Computed values

Task: estimate the GW (G₀W₀@HSE06) result for rock-salt LaN (Fm-3m).
Answer: computed Eg (direct) 0.539 eV

Task: estimate the hybrid DFT (HSE06) result for rhombohedral ordered MgIn1.5Ga0.5O4 (#166) (-1.2% (11-20) biaxial strain).
Answer: computed Eg (direct) 3.709 eV

Task: estimate the PET-OMAD-S (machine-learned potential) result for tetragonal SrMg2Sb2 (strontium magnesium antimonide) (#139).
Answer: maximum phonon frequency at Γ (simulation cell) 303.5 cm-1

Q: What does PET-MAD-S 1.6 (machine-learned potential) give for hexagonal BaZnGe (barium zinc germanide) (#194) (with the lattice vectors of CaZnGe)?
A: The frequency of the lowest Γ-point optical mode (negative values denote imaginary frequencies) is 65.88 cm-1.

Task: estimate the hybrid DFT (HSE06) result for rhombohedral RbLi2SbBr6 (#148) (+1.6% (0001) biaxial strain).
Answer: computed energy band gap 3.66 eV

Task: estimate the hybrid DFT (HSE06) result for monoclinic Rb2KNa3F6 (rubidium potassium sodium fluoride) (#5).
Answer: ΔEf -2.73 eV per atom

Q: What does hybrid DFT (HSE06) give for rhombohedral CdPbF6 (cadmium lead fluoride) (#148) (+1.5% (0001) biaxial strain) (remark: doubtful: it relaxed to a cell whose proportions differ from the given one's by over 8%)?
A: The computed Eg (direct) is 4.207 eV, the E_strain is 0.268 meV per atom and the mean in-plane stress σ∥ (positive = tensile) is 0.166 GPa.

Task: estimate the GFN1-xTB (tight binding) result for orthorhombic SiC (#44).
Answer: V/N 11.6 Å3/atom
Experiment gives SiC (R3m) a volume of 10.33 Å³/atom (diffraction).

Task: estimate the DFT-PBEsol result for tetragonal FeCo2AlC (iron cobalt aluminum carbide) (#123) (+2% (100) biaxial strain).
Answer: net magnetic moment μ 0.20 μ_B/atom

Q: What does RPA@r²SCAN give for tetragonal V-Pd-Ga compound V2PdGa (#123)?
A: The ΔEf is -0.33 eV per atom.

Task: estimate the hybrid DFT (HSE06) result for Sr3Sb2O8 (R-3m).
Answer: computed energy band gap 4.48 eV

Task: estimate the PET-OMat-S (machine-learned potential) result for tetragonal Hf-Zr-Ag compound HfZr2Ag (#123).
Answer: ΔEf -0.10 eV per atom

Q: What does AM05 give for monoclinic LaInSe2 (lanthanum indium selenide) (#4)?
A: The ΔEf is -1.37 eV per atom.

Q: What does DFT-PBEsol give for tetragonal PbMg4SeTe4 (#139)?
A: The ΔEf is -0.77 eV per atom.

Task: estimate the DFT (r2SCAN) result for rhombohedral PbHfO3 (lead hafnium oxide) (#161).
Answer: unit-cell edge length a 5.842 Å, lattice constant c 14.46 Å, ρ 10.11 g/cm3, avg. NN distance rNN 2.124 Å and mean Pb–neighbor distance (6 nearest neighbors) 2.627 Å

Task: estimate the r²SCAN+D3(BJ)+SOC result for trigonal SnPt2Se6 (tin platinum selenide) (#164) (+1.5% (0001) biaxial strain).
Answer: V/N 22.9 Å3/atom